First-principles data

* Ag6GeSiTe8 (Pm): r2SCAN meta-GGA V/N 31 Å^3/atom
* AlPtU (P-62m), (10-10) surface plane, d_slab = 17.8 Å: r2SCAN meta-GGA mean density of states in a window of roughly ±0.2 eV centred on E_F 0.929 states/eV per atom, spin polarisation in the vicinity of the Fermi level 42.34 %, maximum local spin moment 2.646 Bohr magnetons
* RuSiTa (P21/m), neutral Ru-on-Si antisite (next to 3 Ru and 6 Ta), pure-element reservoirs, 36-atom supercell: PET-MAD-S 1.6 (machine-learned potential) ΔE_f 2.7 eV
* Al2TiO5 (Cmc21), Zn substituting for Al (site 1 of 2), 1 in 12: GGA-PBEsol ΔE_sub 6.0 eV
* MnFe7 (I4/mmm): HISS total magnetic moment per atom 2.9 Bohr magnetons per atom
* BaCa3Ge2 (Pmc21): HSE06 hybrid DFT theoretical band gap 0.7 eV
* cubic BaFeO3 (Pm-3m), In atom occupying a Fe lattice site, on 1 of 8 sublattice sites: GGA-PBEsol mean density of states in a window of roughly ±0.4 eV centred on E_F 0.196 states/eV per atom, spin polarisation in the vicinity of the Fermi level -12.73 %, net spin magnetization integrated over the cell 25.32 Bohr magnetons, maximum local spin moment 2.858 Bohr magnetons
* Ir2Pt (Cmcm), Ni substituting for Pt, 1 in 12: r2SCAN meta-GGA mean density of states in a window of roughly ±0.4 eV centred on E_F 1.136 states/eV per atom
* FePdSb4 (P21/c): GGA-PBEsol V/N 21 Å^3/atom
* Ni12Si7Zr2 (P-3), Cu atom occupying a Si lattice site (6-fold site), on 1 of 14 sublattice sites: r2SCAN+rVV10 ΔE_sub 1.7 eV
* chalcopyrite silver aluminum disulfide, Sn atom occupying an Ag lattice site, on 1 of 8 sublattice sites: GGA-PBEsol (remark: doubtful) theoretical maximum bandgap in the neighbourhood of the Fermi energy 0.970 eV [experiment: undoped AgAlS2 (I-42d): band gap 3.13 eV (single crystal, room-temperature gap)]
* Ba3O13V4 (C2/c), H atom occupying an O lattice site (site 1 of 7), on 1 of 26 sublattice sites: DSH theoretical HOMO-LUMO energy gap ΔE_HL 4.219 eV, net spin magnetization integrated over the cell 1 Bohr magnetons, maximum local spin moment 0.468 Bohr magnetons
* AlB2-type molybdenum diboride, Zr atom occupying a Mo lattice site, 12.5% Zr doping: r2SCAN meta-GGA cell length a 3.035 Å, c lattice constant 3.349 Å, average bond length at the dopant site (12 nearest neighbors) 2.448 Å, volume change per atom 1.970 %
* Mg3MnO4 (I4/mmm), (100) surface plane, d_slab = 8.5 Å: HSE06 hybrid DFT (remark: not the ground state) CBM depth below vacuum 1.5 eV
* In4AsSb3 (C2/m), (010) surface, 8.3 Å film: r2SCAN meta-GGA mean density of states in a window of roughly ±0.2 eV centred on E_F 0.500 states/eV per atom
* ZnMoO4 (C2/m), Cl substituting for O (site 3 of 5), 1 in 16: GGA-PBEsol (remark: doubtful: two programs disagree under PBEsol) maximum local spin moment 0.414 Bohr magnetons
* NiPTi (Pnma), (001) surface plane, d_slab = 3.4 Å: GGA-PBEsol surface energy 2.4 J/m²
* Hf2O8TiW (Imm2), (100) surface plane, d_slab = 10.0 Å: DFT-LDA (remark: doubtful) electron work function 4.7 eV
* potassium tantalum oxide (Cmmm), neutral Ta monovacancy, pure-element reservoirs, 40-atom supercell: DFT-LDA (remark: doubtful: it includes the strain energy of another functional's geometry) ΔE_f 14.4 eV
* Mo7Pt3W2 (Pm), Ta atom occupying a W lattice site (site 2 of 2), on 1 of 4 sublattice sites: GGA-PBEsol mean density of states in a window of roughly ±0.4 eV centred on E_F 0.852 states/eV per atom
* Co11Pb4Si (Pm-3m): GGA-PBEsol density ρ 11.73 g cm⁻³, mean nearest-neighbour distance 2.551 Å, cell length a 5.972 Å, mean separation ⟨d⟩ between silicon and its 8 closest neighbors 2.515 Å, mean separation ⟨d⟩ between lead and its 8 closest neighbors 2.587 Å
* TaFe2Ni9 (P4/mmm), neutral Ni vacancy (site 2 of 4), 48-atom cell, from the pure elements: N12 (remark: doubtful: it includes the strain energy of another functional's geometry) ΔE_f 2.0 eV
* SrCa3Mg (Pm-3m), Sc substituting for Sr, 1 in 6: GGA-PBEsol average bond length at the dopant site (14 nearest neighbors) 3.735 Å, volume change per atom -2.374 %
* AlAs2Ga7Sb6 (Cm), neutral Ga monovacancy (site 4 of 5), pure-element reservoirs, 32-atom supercell: HSE06 hybrid DFT (remark: doubtful: it includes the strain energy of another functional's geometry) ΔE_f 2.8 eV